compound	space group	case	method	average volume per atom [Å3/atom]	expt.
molybdenum (Mo)	Ibam, no. 72	-	PBEsol	15.6	Mo (Im-3m): volume = 15.59 Å³/atom (diffraction)
Sc4SbS4	I4/m, no. 87	-	TM	20.9	-
Sc3SnC	Pm-3m, no. 221	-	PBEsol	18.0	-
KC2N2Br	C2/m, no. 12	-	PET-OMAD-S (machine-learned potential)	25.2	-
cuprous oxide (Cu2O)	P43212, no. 96	-	PBEsol	12.4	Cu2O (Pn-3m): volume = 12.97 Å³/atom (diffraction)
CuAl2AsSe2	I-4m2, no. 119	-	PET-OMat-S (machine-learned potential)	22.6	-
AsSeCl	P3m1	-	HSE06+D3	24.3	-
Sr2RhZn	R3m	-	PBEsol	31.3	-
ordered Zr2Ge0.5Si0.5	I422, no. 97	(100) in-plane biaxial strain of -3%	HISS	18.7	-
NbPd2	Immm, no. 71	-	LDA	14.9	-
Ti2Nb5	R-3m, no. 166	-	BEEF-vdW	17.9	-
chalcopyrite silver gallium sulfide	-	(001) in-plane biaxial strain of -4.5%	MS0	20.9	unstrained AgGaS2 (I-42d): volume = 21.15 Å³/atom (diffraction)
Ti4Fe	I4/m	-	MACE-MPA-0 (machine-learned potential)	15.3	-
Ca2CuO2Br	R-3m	-	LDA+U	17.9	-
Mo2VC2	R-3m	-	PET-OMat-S (machine-learned potential)	11.1	-
Ba2ScBiO6	R-3, no. 148	-	optB88-vdW	15.0	-
Ta4NbMoC3	P3m1	-	r2SCAN	13.6	-
Co2InB2	Cmmm	-	PET-OMat-S (machine-learned potential)	10.4	-
SnHfO3	R3m, no. 160	-	LAK	14.6	-
Hg2Zn3S4Se	R3m, no. 160	-	r²SCAN+D4	22.3	-
BaSrMgWO6	F-43m, no. 216	-	PBEsol	12.8	-
Li2ZrP2	P-3m1	-	PBEsol	16.5	-
ScGaAl2N4	Cmmm, no. 65	-0.75% uniaxial deformation along [100]	TM	9.4	-
L12 ZrPt3	-	-	PBEsol	15.9	volume = 15.88 Å³/atom (diffraction)
ZrTi2Ni3Si3	P3m1, no. 156	(0001) in-plane biaxial strain of +1.5%	LDA	14.6	-
KNaS	P4/nmm, no. 129	-	mBEEF	27.9	-
SrBi2Sc2O7	R32	-	r2SCAN	18.7	-
YScIn6	P4/mmm	-	revTPSS	23.2	-
YZnGa	P63mc, no. 186	at p = 12 GPa	MS-B86bl	17.7	-
zinc-blende boron phosphide	-	-0.8% uniaxial deformation along [001]	PBEsol	11.5	unstrained BP (F-43m): volume = 11.77 Å³/atom (diffraction)
Au2SnSb	R-3m	+1.5% biaxial strain in the (11-20) plane	LDA	22.3	-
Th2N2Se	P-3m1, no. 164	+1% uniaxial deformation along [1-100]	PET-OMat-S (machine-learned potential)	20.5	-